When the (100) surface plane of N1 P1 W1 (Pnma) is calculated with DFT (r2SCAN), the work function is 5.96 eV. We ran DFT (r2SCAN) on Co2 Fe1 Mn1 (P4/nmm) and found that its magnetic moment is 0.00 μB/atom. We ran DFT (r2SCAN) on the (132) surface plane of Co2 Ni1 Pt3 (Cmmm) and found that its adsorption energy of O by r2SCAN is 0.27 eV. When the (112) surface plane of Be2 Si3 Sr3 Zn1 (Cmcm) is calculated with DFT (r2SCAN), the surface energy is 1.05 J/m2. We ran hybrid DFT (HSE06) on Cd1 K1 Te3 Y1 (Cmcm) and found that its volume is 35.4 Å³/atom. When K1 Rh1 Te1 (P4/nmm) is calculated with r²SCAN+rVV10 (remark: the magnetic order is undecided), the largest atomic moment is 0.49 μB, the magnetisation is 0.00 T, the size of the spin polarisation at Fermi level is 0.00 % and the lead of parallel spins over the best other order is -1 meV per magnetic atom. When O12 Tl3 Y5 (R-3) (gap: HSE06, wavelength: 589, thickness: 500) is calculated with r²SCAN with independent particles and HSE06's gap, at long wavelengths, the long-wave refractive index by independent particles is 2.06 and the long-wave birefringence by independent particles is 0.031. We ran DFT-LDA on TiTaNbC3 (Imm2) and found that its bulk modulus is 326 GPa. We ran hybrid DFT (HSE06) on Bi1 Ga1 O6 Te1 (P-31c) and found that its calculated least direct gap is 3.94 eV. Measurements on Bi1 Ga1 O6 Te1 (P312) find a band gap of 3.49 eV (298 K, UV-vis diffuse reflectance). We ran DFT (r2SCAN) on the (103) surface plane of Ba1 Cd2 O3 (Immm) and found that its surface energy is 0.76 J/m2. We ran r²SCAN+rVV10 on Ag2 Au4 Pt3 (Cm) and found that its density is 17.89 g/cm³, its energy above competing phases is 74 meV/atom, its cohesive energy is 4.41 eV/atom and its states at Fermi level is 0.33 per eV per atom. We ran hybrid DFT (HSE06) on Ag1 Al5 S8 (P4332) and found that its calculated band gap is 2.21 eV. When Ba1 Cu1 La1 O6 Ti1 (P4/mmm) is calculated with r²SCAN+U, the magnetic moment is 0.00 μB/atom. We ran r²SCAN, of the electrons alone, at long wavelengths on Ba3BeO4 (R-3c) and found that its refractive index is 1.928 and its birefringence is 0.022. We ran DFT (r2SCAN) on Ca3MnN3 (R-3c) and found that its largest atomic moment is 1.22 μB, its magnetisation is 0.21 T, its size of the spin polarisation at Fermi level is 100 % and its lead of parallel spins over the best other order is 42 meV per magnetic atom. We ran DFT (r2SCAN) on Ni14 Pt1 Sc6 Si7 (R3m) and found that its density is 6.63 g/cm³, its energy above competing phases is 53 meV/atom, its cohesive energy is 5.32 eV/atom and its states at Fermi level is 0.62 per eV per atom.